| Crystal | Space group | Case | Theory | Remark | Result | observed |
|---|---|---|---|---|---|---|
| Al$_{3}$AsSb$_{2}$ | I$\bar{4}$m2 | - | PBEsol | - | softest optical mode frequency at q = 0 (negative if unstable) 59.89 cm⁻¹; lattice thermal conductivity at 300 K, averaged over x, y and z 27.60 W/mK; κ$_{lat}$ ⊥ c at 300 K 30.93 W/mK; Tr(κ$_{L}$)/3 at 300 K with zero isotopic mass variance 28.08 W/mK | - |
| T2-MgAl$_{2}$C$_{2}$ | - | +2% strain applied along the [11$\bar{2}$0] axis | GW (G₀W₀@PBE) | - | theoretical bandgap 2.29 eV | - |
| Si$_{2}$N | P4$_{2}$/mnm | - | r2SCAN | - | V/N 22.9 Å^3/atom | - |
| LiGaS$_{2}$ | I$\bar{4}$2d | - | PET-OMAD-S (machine-learned potential) | without LO-TO splitting | highest-frequency Γ mode without LO–TO splitting 384 cm⁻¹ | - |
| rock-salt ZrN | - | - | PBEsol | - | max. Γ phonon freq. (computed cell) 501.8 cm⁻¹; Poisson's ratio (Voigt–Reuss–Hill average) 0.252; longitudinal wave speed c$_{L}$ in a polycrystal 8.091 km/s; shear sound speed (polycrystalline) 4.658 km/s; θ$_{D}$ from the mean sound velocity 676.2 K | Poisson's ratio = 0.22 (sound velocity), Debye temperature = 515 K (calorimetric, heat capacity) |
| ordered GaP$_{0.5}$As$_{0.5}$ | R$\bar{3}$m | - | PBEsol | - | bulk elastic modulus 90 GPa | - |
| ordered Ga$_{0.5}$Al$_{0.5}$P | P$\bar{4}$m2 | - | r2SCAN | - | V/N 20.4 Å^3/atom | - |
| AgZn$_{2}$ | I4/mcm | - | SevenNet-0 (machine-learned potential) | - | softest optical mode frequency at q = 0 (negative if unstable) -42.98 cm⁻¹ | - |